* galena (lead sulfide), -2% isotropic strain within the (111) plane: WC cell volume per atom 25.5 Å³/atom [observed: unstrained PbS (Fm-3m): volume = 26.15 Å³/atom (diffraction)]
* Au₄Si (Im3̄m): PET-MAD-S 1.6 (machine-learned potential) cell volume per atom 19.6 Å³/atom
* AlAsO₄ (aluminum arsenate) (F4̄3m): GGA-PBEsol cell volume per atom 20.1 Å³/atom [observed: AlAsO4 (P3121): volume = 13.68 Å³/atom (diffraction)]
* P (phosphorus) (Amm2), -2% isotropic strain within the (001) plane: DFT-LDA cell volume per atom 18.4 Å³/atom [observed: unstrained P (Cmce): volume = 19.03 Å³/atom (293 K, diffraction)]
* SrLa2Hg3 (P4/mmm): vdW-DF3-opt1 cell volume per atom 29.1 Å³/atom
* Y₅B (C2/m): r2SCAN meta-GGA (remark: doubtful: this method may have relaxed the cell to another structure than the given one) cell volume per atom 29.5 Å³/atom
* Co2In2Ge (P-3m1): r2SCAN meta-GGA cell volume per atom 15.9 Å³/atom
* CsGaTe₂ (P1̄): r2SCAN meta-GGA cell volume per atom 42.5 Å³/atom [observed: CsGaTe2 (C2/c): volume = 38.40 Å³/atom (diffraction)]
* Ba2CaSe3 (P-3m1): GGA-PBEsol cell volume per atom 31.7 Å³/atom
* Rb₂HOBr (P2₁/m), +1% [001] uniaxial strain: rMS-RPBEl cell volume per atom 30.9 Å³/atom
* ScAg₃As₂O₈ (C2/m): HSE06 hybrid DFT cell volume per atom 13.6 Å³/atom
* ordered In₀.₂₅Ga₀.₂₅Al₀.₅N (I4̄): GGA-PBEsol cell volume per atom 11.8 Å³/atom
* CuInBi (P6₃mc): HSE06 hybrid DFT cell volume per atom 24.0 Å³/atom
* Ba₂IrAgN (P4/mmm): r2SCAN meta-GGA cell volume per atom 25.4 Å³/atom
* GeSi5C6 (Pmm2): GGA-PBEsol cell volume per atom 10.6 Å³/atom
* Al3PAsSb (C2221): HSE06 hybrid DFT cell volume per atom 24.0 Å³/atom